First-principles data

We ran PET-OMAD-S (machine-learned potential) on the point defect Si_Ge in trigonal Al₂YGe₂ (P3̄m1) (1-in-12 replacement) and found that its substitution energy is 0.1 eV. We ran PET-OMAD-S (machine-learned potential) on the (010) surface of Ga4AlAs4Sb (Cm) (6.1 Å film) and found that its γ_surf is 0.6 J/m^2. We ran DFT (PBE) on the (10-10) surface of LaY (P63/mmc) (6.4 Å film) and found that its DOS near E_F (about ±0.2 eV) is 1.714 states/eV per atom. When the (0001) surface plane of trigonal tellurium (t_film = 10.0 Å) is calculated with DFT (PBE), the γ_surf is 0.3 J/m^2. When a (111)-oriented film of nickel (≈14-Å-thick layer) is calculated with DFT-LDA, the work function φ is 5.5 eV. When trigonal Al₃Ga₂InN₆ (P3m1) is calculated with DFT-LDA, the computed maximum bandgap in the neighbourhood of the Fermi energy is 1.244 eV and the computed energy separation between the highest filled and lowest empty states is 1.244 eV. We ran DFT-LDA on the (101̄0) surface plane of wurtzite indium monophosphide (P6₃mc) (t_film = 7.3 Å) and found that its computed band-gap energy is 1.3 eV. In experiments on InP (P63mc), the band gap is 1.42 eV (nanostructure, 300 K, photoluminescence). When the neutral point defect Va_Pd in trigonal PdTeSe (P3m1) (relative to the pure elements, supercell of 27 atoms) is calculated with PET-MAD-S 1.6 (machine-learned potential), the E_form is 1.5 eV.